According to PET-OMAD-S (machine-learned potential), nordenskiöldine (CaB2SnO6) has a volume of 11.0 Å³ per atom. Measurements on it find a volume of 10.96 Å³/atom (diffraction).